Calculated properties

Crystal	Symmetry	System	Theory	Remark	Result	experiment
rhombohedral BiFeO3	-	sheared by +5.4% between the [1-100] and [11-20] axes	HSE06	-	computed smallest direct gap 3.541 eV; largest spin moment on one atom 4.061 μB; energy relative to the unstrained cell 6.344 meV/atom; shear stress 2.965 GPa	unstrained BiFeO3 (rhombohedrally distorted perovskite, R3c): ordered moment 4.11 μB (single crystal, for Fe)
Cd2Mg8Se3STe6	Pm	-	HSE06	-	computed smallest direct gap 1.951 eV	-
CaCu2SiTe3S	Pc, monoclinic	-	PBEsol	-	computed smallest direct gap 1.420 eV	-
CsCl3	R-3m, rhombohedral	-	GW (G₀W₀@PBE)	-	computed smallest direct gap 6.203 eV	-
Li2SnO3	Cmc21, orthorhombic	-	HSE06@PBE	-	computed smallest direct gap 3.697 eV	-
PICl6	P-421m, tetragonal	-	r2SCAN+D4	-	computed smallest direct gap 2.594 eV	-
Ba2HfO4	I4/mmm, tetragonal	pressure: 15 GPa	PBEsol	doubtful: two programs disagree under PBEsol	computed smallest direct gap 3.531 eV	-
Rb3KCu2As2	Pm, monoclinic	-	BEEF-vdW	-	computed smallest direct gap 0.872 eV	-